DFT results

1. Au4SnSb3 (Pm-3m), (111) surface, ending in 4 Au over SnSb3: r2SCAN work function Φ 4.5 eV
2. HgPbYb (P6_3/mmc), (11-20) surface plane, HgPbYb-terminated, with HgPbYb beneath: r2SCAN work function Φ 4.0 eV
3. Cu9La2Mn3P7 (P-6), (10-10) surface plane, Cu-terminated, with P beneath: r2SCAN work function Φ 3.1 eV
4. Ni3Se2Te2V (Cmm2), (001) surface plane, Ni-terminated, with 2 Te beneath: r2SCAN work function Φ 4.0 eV
5. B19 VPt (Pmma), (100) surface, ending in VPt over VPt: r2SCAN work function Φ 4.6 eV
6. Pd3Sc4Zn (P4/mmm), (100) surface plane, terminated by 4 Sc, with Pd3Zn beneath: r2SCAN work function Φ 3.5 eV
7. CoNi3 (Pmmm), (001) surface plane, Ni-terminated, with Co beneath: r2SCAN work function Φ 4.4 eV
8. Ti4GaC2 (Cmcm), (010) surface, ending in half a plane of Ti over Ti: r2SCAN work function Φ 3.1 eV
9. Mg2Ga5 (I4/mmm), (110) surface, ending in Mg over 4 Ga: r2SCAN work function Φ 4.2 eV
10. MnFe3 (P63/mmc), (10-11) surface, ending in half a plane of Fe over 2 Fe: r2SCAN work function Φ 4.2 eV
11. B2Fe5Ga2 (Cmce), (100) surface plane, Ga-terminated, with 2 Fe beneath: r2SCAN work function Φ 4.3 eV
12. AgCuPSe4 (I-4), (100) surface plane, Se-terminated, with Se and AgCuP beneath: r2SCAN+rVV10 work function Φ 5.3 eV
13. Ta4Fe4Si7 (I4/mmm), (100) surface, ending in 3 Si over Ta: r2SCAN work function Φ 4.9 eV
14. GeMgMn (P4/nmm), (001) surface plane, Mg-terminated, with Ge beneath: r2SCAN work function Φ 3.5 eV
15. B2 NiAl (Pm-3m), (111) surface, ending in Al over Ni: r2SCAN work function Φ 4.4 eV [observed: NiAl (CsCl structure (B2), Pm-3m): work function = 4.81 eV ((110) face, photoemission low-energy cutoff)]
16. Au3La4Pd (Pmm2), (011) surface plane, terminated by a half-occupied layer of Au, with Au and La beneath: r2SCAN work function Φ 3.4 eV
17. Al4Ge2La2Rh (I4/mmm), (001) surface plane, La-terminated, with Ge beneath: r2SCAN work function Φ 2.2 eV
18. L12 AlCu3, (111) surface plane, AlCu3-terminated, with AlCu3 beneath: r2SCAN work function Φ 4.9 eV
19. Al3AuLa (I4mm), (101) surface plane, La-terminated, with Al beneath: r2SCAN work function Φ 2.3 eV
20. Ba3Lu2O7 (I4/mmm), (105) surface plane, Ba-terminated, with 5 O beneath: r2SCAN work function Φ 4.0 eV
21. Pt2PdAl (Fmmm), (001) surface, ending in PtPd over PtAl: r2SCAN work function Φ 4.9 eV
22. TaRuRhZn (F-43m), (100) surface, ending in half a plane of RuRh over TaZn: r2SCAN work function Φ 3.8 eV
23. cubic antiperovskite AgMn3N, (100) surface plane, Mn2N-terminated, with MnAg beneath: r2SCAN work function Φ 3.7 eV
24. antiperovskite Ca3PbO (Pm-3m), (100) surface, ending in half a plane of Ca2O over CaPb: r2SCAN (remark: The ionisation energy lies outside the usual range, so it may be wrong) work function Φ 1.9 eV [observed: Ca3PbO (Pm-3m): work function = 3.5 eV (single crystal, (001) face, UPS)]
25. As2Ba3Cr2O5Sc2 (I4/mmm), (103) surface plane, terminated by a half-occupied layer of Ba, with As beneath: r2SCAN work function Φ 2.8 eV
26. Zr6GaC4 (Cmcm), (001) surface, ending in ZrGa over Zr: r2SCAN work function Φ 3.9 eV
27. inverse perovskite Ba3GeO (Pnma), (010) surface plane, terminated by a half-occupied layer of Ba, with O beneath: r2SCAN+rVV10 work function Φ 1.9 eV
28. NiAs-type FeSb (P63/mmc), (10-10) surface, ending in Sb over 2 Fe: r2SCAN work function Φ 4.7 eV
29. LiNb10O18 (P2_1/c), (011) surface plane, Li2O2-terminated, with NbO4 beneath: r2SCAN work function Φ 4.2 eV
30. AgAl3Ca3Ge2 (P-62m), (11-21) surface plane, terminated by 2 Ge, with 2 Ca beneath: r2SCAN work function Φ 3.8 eV
31. IrS8Sn3 (R-3m), (0001) surface plane, S-terminated, with 3 S beneath: r2SCAN+rVV10 work function Φ 6.6 eV
32. Nb3NiS6 (P6_322), (10-10) surface plane, Nb2S4-terminated, with NiNb2S4 beneath: r2SCAN work function Φ 4.5 eV